InScO2 (C2/m)
functional: DFT (PBEsol)
volume: 15.2 Å³ per atom

columbium (Nb) (Fddd), (010)-plane biaxial strain: +1.5%
functional: PET-OMAD-S (machine-learned potential)
volume: 18.0 Å³ per atom
experimental value: unstrained Nb (Im-3m): volume = 17.98 Å³/atom (diffraction)

RhIr (P-3m1)
functional: MACE-MPA-0 (machine-learned potential)
volume: 14.3 Å³ per atom

TaNb4Mo (Cmmm), -2% [100] uniaxial strain
functional: HSE06 hybrid DFT
volume: 17.3 Å³ per atom

cubic perovskite lanthanum aluminium oxide
functional: DFT (PBEsol)
volume: 10.7 Å³ per atom
experimental value: volume = 11.08 Å³/atom (diffraction)

V2MoWO10 (P-4)
functional: r²SCAN+D3(BJ)
remark: not the ground state
volume: 13.0 Å³ per atom

MgLaY (I4mm)
functional: DFT (PBEsol)
volume: 29.6 Å³ per atom

MgCuZnCdSe4 (I-4)
functional: r2SCAN meta-GGA
volume: 24.4 Å³ per atom

BeZn3Se3Te (Pmm2)
functional: HSE06 hybrid DFT
volume: 22.9 Å³ per atom

NbFeNiSi2 (I-4m2)
functional: DFT (PBEsol)
volume: 12.6 Å³ per atom

NaScSTe (Cc)
functional: r²SCAN+SOC
volume: 25.8 Å³ per atom

La2PtCuZn4 (Amm2)
functional: HSE06 hybrid DFT
volume: 19.9 Å³ per atom

NaFeO3 (R-3)
functional: r²SCANh
volume: 10.8 Å³ per atom

MgCd2Zn2Te5 (R3m)
functional: PET-MAD-S 1.6 (machine-learned potential)
volume: 32.1 Å³ per atom

Al2BPAs2 (P3m1), at 6 GPa
functional: PET-MAD-S 1.6 (machine-learned potential)
volume: 17.9 Å³ per atom

PdNiGe (P4/nmm), -1.5% biaxial strain in the (110) plane
functional: r2SCAN meta-GGA
volume: 13.3 Å³ per atom

zirconium disulphide (ZrS2) (P6_3mc), (0001)-plane biaxial strain: -4.5%
functional: MACE-MPA-0+D3(BJ) (machine-learned potential)
volume: 20.9 Å³ per atom

iron dioxide (FeO2) (P4_2nm), -0.8% [100] uniaxial strain
functional: DFT (PBEsol)
volume: 8.6 Å³ per atom
experimental value: unstrained FeO2 (P1): volume = 14.21 Å³/atom (diffraction)

ZrSnO4 (Pc)
functional: HSE06 hybrid DFT
volume: 11.7 Å³ per atom

RhCu2Al (P4/mmm)
functional: MS2
volume: 12.5 Å³ per atom

TiTaMo2 (F-43m)
functional: EAM (force field)
volume: 16.6 Å³ per atom

ordered ZnS0.6Te0.4 (I-4m2)
functional: Stillinger-Weber (force field)
volume: 23.3 Å³ per atom

Au3VSSe3 (R3m)
functional: DFT-LDA
volume: 25.3 Å³ per atom

Fe2PtPd (P4/mmm), (001)-plane biaxial strain: +0.8%
functional: DFT-LDA
volume: 13.0 Å³ per atom

BaCrF6 (R-3m), at 4 GPa
functional: r²SCAN+rVV10
volume: 12.9 Å³ per atom
experimental value: BaCrF6 (R-3m) at ambient pressure: volume = 13.83 Å³/atom (diffraction)

La2CuZn (Pmm2)
functional: r2SCAN meta-GGA
volume: 24.5 Å³ per atom

Cd5SSe3Te (R3m), +1.2% [11-20] uniaxial strain
functional: PBE0+SOC
volume: 29.5 Å³ per atom

Li3ReO4 (I-42m)
functional: DFT (PBEsol)
volume: 10.8 Å³ per atom

Sr6AsN (C2/m)
functional: DFT (PBEsol)
volume: 38.0 Å³ per atom

PbSn2HgTe4 (P2/m)
functional: r2SCAN meta-GGA
volume: 31.9 Å³ per atom

InSbSSe2 (P3m1)
functional: rVV10
volume: 26.5 Å³ per atom

IrWO4 (I4_1md)
functional: SOGGA
remark: doubtful
volume: 11.0 Å³ per atom